| compound | symmetry | expt. | method | remark | result |
|---|---|---|---|---|---|
| ScVPt2Sn2 | Pmn21 | - | r²SCAN | - | conduction-band effective mass along a 3.4 m_0; m_e*[001] 3.8 m_0; electron m* (∥ b) 6.5 m_0 |
| Zr2AgC | R-3m | - | r²SCAN | - | CIE 1976 lightness 67; redness (a*) 13; yellowness (b*) -1; chroma in the CIE L*a*b* colour space 13 |
| PuNpRb2O6 | Fm-3m | - | r²SCAN | - | formation energy relative to the convex hull 58 meV atom⁻¹; atomisation energy per atom 5.53 eV atom⁻¹; density ρ 7.73 g/cm³; ΔE_f with SOC -2.956 eV atom⁻¹ |
| La3CrTi3O12 | P1 | - | r2SCAN+U | - | formation energy per atom -3.45 eV atom⁻¹ |
| In6BaGe2 | P4/mmm | - | r²SCAN | - | imaginary part of the interband dielectric function at 3 eV 12; imaginary part of the interband dielectric function at 5 eV 2.6 |
| Ni9HfY2 | R-3m | - | r²SCAN | - | Fermi-level density of states 0.85 per eV per atom |
| RhSrBa2O6 | C2/m | - | r²SCAN | - | average Bader charge of Ba 1.60 e; average Bader charge of Sr 1.57 e; average Bader charge of Rh 2.03 e; average Bader charge of O -1.13 e |
| Fe2Sc7Se2 | Imm2 | - | r²SCAN | - | maximum spin moment within an atomic sphere 2.17 Bohr magnetons |
| PaLaK2Te4 | P2/m | - | r2SCAN+rVV10 | - | K 3p PDOS per atom integrated over occupied states 6.0; normalized first moment of the occupied K 3p projected density of states about E_F -15.25 eV; La 5d PDOS per atom integrated over occupied states 1.9; La 4f PDOS per atom integrated over occupied states 0.2; normalized first moment of the occupied La 4f projected density of states about E_F -2.61 eV; Pa 6d PDOS per atom integrated over occupied states 2.4 |
| CoFeP2 | P2_1/m | - | r²SCAN | - | main component V_zz of the EFG tensor at Fe -2.33 ×10²¹ V/m²; quadrupole asymmetry parameter for iron 0.78; main component V_zz of the EFG tensor at Co -1.40 ×10²¹ V/m²; quadrupole asymmetry parameter for cobalt 0.46; magnitude of the Co quadrupole coupling constant 14.3 MHz; Co NQR frequency ν_NQR (highest line) 2.99 MHz |
| C17H13ClO6 | P-1 | - | r2SCAN+rVV10 | - | m*_DOS (electrons) 5.4 m_0; electron effective density of states (Nc) at room temperature 3.1e+20 per cm³; spacing of the two lowest CBs 0.00 eV; m_dh* 15 m_0; effective valence band density of states (300 K) 1.4e+21 per cm³; VB1–VB2 splitting 0.12 eV |
| NbEuBa2O6 | C2/c | - | r²SCAN | - | K_0 136 GPa |
| ordered CuIn1.5Ga0.5 | P-4m2 | - | r²SCAN | - | elastic stiffness C11 120 GPa; elastic stiffness C12 50.0 GPa; elastic stiffness C13 51.9 GPa; elastic stiffness C33 113 GPa; elastic stiffness C44 32.8 GPa; elastic stiffness C66 30.6 GPa |
| FeAg2K3Cl9 | C2/m | - | r2SCAN+U+rVV10 | - | local magnetic moment on Ag -0.16 Bohr magnetons; local magnetic moment on Fe 3.97 Bohr magnetons |
| AlGaNi4Zr2 | P-3m1 | - | r²SCAN | - | average interband ε₂ between 800 and 2500 nm 23 |
| Ga4Ru5Mo | P4/mmm | - | r²SCAN | - | spectral position of the reflectivity minimum 450 nm; reflectance R(λ_dip) 48 % |
| HfSrO3 | Pnma | HfSrO3 (Pnma): band gap = 6.1 eV (film, spectroscopic ellipsometry) | HSE | - | theoretical band gap E_g 5.86 eV |
| Ni7Hf | Fm-3m | - | r²SCAN | - | spectral position of the reflectivity minimum 430 nm; reflectance R(λ_dip) 50 % |
| Mn2NbZr | P4/mmm | - | r²SCAN | - | distance between the nearest niobium and manganese atoms 2.68 Å; distance between the nearest zirconium and manganese atoms 2.99 Å |
| Pt5PdFe4 | P4/mmm | - | r²SCAN | - | Fe 3d PDOS per atom integrated over occupied states 6.5; normalized first moment of the occupied Fe 3d projected density of states about E_F -3.37 eV; Pd 4d PDOS per atom integrated over occupied states 9.3; normalized first moment of the occupied Pd 4d projected density of states about E_F -2.55 eV; Pt 5d PDOS per atom integrated over occupied states 9.0; normalized first moment of the occupied Pt 5d projected density of states about E_F -3.65 eV |
| Al4PtIrCa2 | Amm2 | - | r²SCAN | - | Fermi-level density of states 0.44 per eV per atom |
| MgCa2N | R-3m | - | r²SCAN | - | main component V_zz of the EFG tensor at Ca 0.57 ×10²¹ V/m²; quadrupole asymmetry parameter for calcium 0.00; magnitude of the Ca quadrupole coupling constant 0.561 MHz; Ca NQR frequency ν_NQR (highest line) 0.120 MHz; main component V_zz of the EFG tensor at Mg -0.26 ×10²¹ V/m²; quadrupole asymmetry parameter for magnesium 0.00 |
| Ga3InZn4La2 | P-4m2 | - | r²SCAN | - | ε′(633 nm) 0.68; imaginary permittivity ε″ at 633 nm 26 |
| VNpCa2O6 | P2_1/c | - | r²SCAN | - | volume 12.6 Å3/atom |
| Bi3Y6SbTe2 | C2/m | - | r2SCAN+rVV10 | - | elastic stiffness C11 146 GPa; elastic stiffness C12 19.7 GPa; elastic stiffness C13 23.7 GPa; elastic stiffness C22 113 GPa; elastic stiffness C23 59.8 GPa; elastic stiffness C33 107 GPa |
| AgNi2S4 | Fd-3m | - | r²SCAN | - | Ag 4d PDOS at E_F (states/eV/Ag atom) 0.11; Ni 3d PDOS at E_F (states/eV/Ni atom) 0.41; S 3p PDOS at E_F (states/eV/S atom) 0.39 |
| CuRb2CsO2 | Pnnm | - | r2SCAN+rVV10 | - | VB1–VB2 splitting 0.00 eV |
| MnK2GeF6 | R-3 | - | HSE | - | magnitude of the largest Mn magnetic moment within atomic spheres 4.25 Bohr magnetons |
| ZnTmCsSe3 | Cmcm | - | r2SCAN+rVV10 shifted to the HSE06 gap | 4f levels left out | optical absorption edge at 1 μm⁻¹ (direct transitions only) 3.22 eV; theoretical onset–gap separation (E_onset − E_gap) 0.15 eV; optical absorption edge at 10 μm⁻¹ (direct transitions only) 3.84 eV; α_direct at λ = 589 nm 0.00 per μm; ideal solar cell efficiency η (thickness L = 0.5 μm, direct absorption) 2.4 % |
| Mn3BiO8 | P4_332 | - | r2SCAN+U | - | distance between the nearest manganese and oxygen atoms 1.89 Å; distance between the nearest bismuth and oxygen atoms 2.29 Å |
| Al2In3La2 | C2/m | - | r²SCAN | - | imaginary part of the interband dielectric function at 0.5 eV 56; imaginary part of the interband dielectric function at 0.75 eV 38; imaginary part of the interband dielectric function at 1 eV 37; imaginary part of the interband dielectric function at 1.25 eV 35; imaginary part of the interband dielectric function at 1.5 eV 31; imaginary part of the interband dielectric function at 2 eV 26 |
| BiAg5Ba2S6 | C2/m | - | HSE | - | theoretical direct band gap 2.23 eV; theoretical E_gap with SO coupling 1.49 eV; theoretical E_g^dir (with SOC) 1.64 eV |